SrCu2Sb2 (P4/nmm): calculated and measured properties

Lattice constant c. Calculations give 10.77 Å with r2SCAN, 10.89 Å with PBE and 10.66 Å with PBEsol. In the lab it is 10.901 Å (CaBe2Ge2-type tetragonal, 300 K, powder XRD).

Band gap. Calculations give 0.00 eV with PBEsol, 0.00 eV with r2SCAN+rVV10, 0.00 eV with LDA, 0.00 eV with LDA (VWN), 0.00 eV with revTPSS, 0.00 eV with r2SCAN, 0.00 eV with r2SCAN+D4, 0.00 eV with HSE06, 0.00 eV with PBE, 0.00 eV with r2SCAN+SOC, 0.00 eV with PBEsol+D3(BJ), 0.00 eV with PBE+D3(BJ), 0.00 eV with HSE06 with spin-orbit coupling and 0.00 eV with optB88-vdW. In the lab it is 0 eV (a metal, no gap).

Lattice constant a. Calculations give 4.594 Å with PBE, 4.566 Å with r2SCAN and 4.524 Å with PBEsol. In the lab it is 4.516 Å (CaBe2Ge2-type tetragonal, 300 K, powder XRD).